DFT results

La3RhO6(10-11) surface [R-3], another cut by r²SCAN (remark: may be polar) => surface energy σ 1.2 J m⁻²
Ga2GeTe [I-42d] by evGW0 from r2SCAN => E_g^dir (evGW₀) 1.25 eV
YMoN2(10-10) surface [P6_3/mmc] by r²SCAN => surface energy σ 0.9 J m⁻²
Sr2NiWO6 [I4/m] by r2SCAN+U+rVV10 => volume per atom 12 Å³ per atom [expt.: volume = 12.22 Å³/atom (diffraction)]
BaTeO3 [P21/m] by HSEsol => magnetic moment 0.0 μ_B/atom
Hf2TiC2 [C2/m] by r²SCAN => volume per atom 14 Å³ per atom
Al32PN31 [P-43m] by r²SCAN => shear elastic modulus 126 GPa, E 314 GPa
CuCd2InS4 [I-4] by r2SCAN+rVV10 => calculated E_g 0.6 eV
Ni3Sn4(001) surface [C2/m] by r²SCAN (remark: on (001), nearest to Ni and Sn) => r²SCAN barrier height ΔE‡ for dissociating adsorbed H2O 0.63 eV, activation barrier E_a for dissociative adsorption of H2O(g) calculated with the r2SCAN functional 0.26 eV, energy of dissociatively adsorbed H2O with adjacent fragments, using the r²SCAN functional -0.30 eV, H2O dissociation TS energy (r2SCAN) 0.265 eV
Pb8CrZr7O24 [Pm-3m] by r2SCANh => mass density 8.14 g/cm³
In4AlAs3Se3 [Pmm2] by HSE06 => magnetic moment 0.0 μ_B/atom
Rh3Cu2Sb [P-62m], (11-21) surface by r2SCAN+rVV10 => surface energy σ 2.0 J m⁻²
InAl31N32(110) surface [P-43m] by r²SCAN => surface energy σ 2.5 J m⁻²
ZrSi2-type HfGe2(021) surface by r²SCAN (remark: on (021), with the saddle 0.25 eV below the gas) => activation barrier E_a for dissociative adsorption of H2O(g) calculated with the r2SCAN functional 0.00 eV
Ho5ZnIn4 [P4/mmm] by r²SCAN => mass density 8.98 g/cm³, decomposition energy ΔE_d (compound minus competing phases) 6 meV/atom, density of states at the Fermi energy 0.45 per eV per atom
Cu2GaAlS4 [I-4], interstitial P by r2SCAN, against HSE06's band edges => donor energy level below the bottom of the conduction band 1.73 eV, acceptor transition level relative to the valence band maximum 1.53 eV, energy separation between the deepest defect level and the nearest band edge 1.07 eV
chalcopyrite MgSnAs2 [I-42d] by r²SCAN => mass density 4.40 g/cm³, decomposition energy ΔE_d (compound minus competing phases) -41 meV/atom, cohesive energy of the solid 3.08 eV atom⁻¹
WMo(131) surface [Cmmm] by r²SCAN => electron work function 4.2 eV
ZnV3O(PO4)3 [P2_1], neutral point defect Va_V by r2SCAN+U => vacancy-induced Δμ_tot -5 Bohr magnetons
C15 ScCo2 by r²SCAN => magnetic moment 0.7 μ_B/atom
CeSiBO5 [P3_1] by r²SCAN (remark: the magnetic order is undecided) => maximum local magnetic moment 0.95 Bohr magnetons, J_s 0.13 T, lowest energy among non-FM spin configurations, referenced to FM 0.0 meV per magnetic atom
KZnSb [P6_3/mmc] by HSE06 => volume per atom 32 Å³ per atom [expt.: volume = 31.24 Å³/atom (diffraction)]
Cd2PbAs4 [Pnma] by r²SCAN => mass density 6.42 g/cm³, decomposition energy ΔE_d (compound minus competing phases) 58 meV/atom, cohesive energy of the solid 2.44 eV atom⁻¹
Y5Mo2O12 [C2/m], neutral point defect Va_O by r²SCAN => vacancy-induced Δμ_tot 0.00 Bohr magnetons
Bi2WO6 [Aea2] by r²SCAN => calculated direct band gap 2.52 eV
BaY2Si2O7F2 [P-1] by r²SCAN => calculated E_g 5.8 eV
CaSmGa(10-12) surface [P6_3/mmc] by r²SCAN => electron work function 3.1 eV
Ba2VO4 [I4/mmm] by r2SCAN+U => magnetic moment 0.0 μ_B/atom
Nb7Rh6 [R-3m], (10-14) surface by r²SCAN => surface energy σ 2.5 J m⁻²
YInSe3 [R3m] by the study of doping limits (r2SCAN+rVV10, against HSE06's band edges) => n-type Fermi-level pinning position below the conduction band edge -0.42 eV, p-type Fermi-level pinning energy above the valence-band maximum 0.38 eV
Na4CrO5 [P-1] by r2SCAN+U => incompressibility 20 GPa
Ba6Hf5S16 [I4/mmm] by r2SCAN+rVV10 => shear elastic modulus 42 GPa, E 106 GPa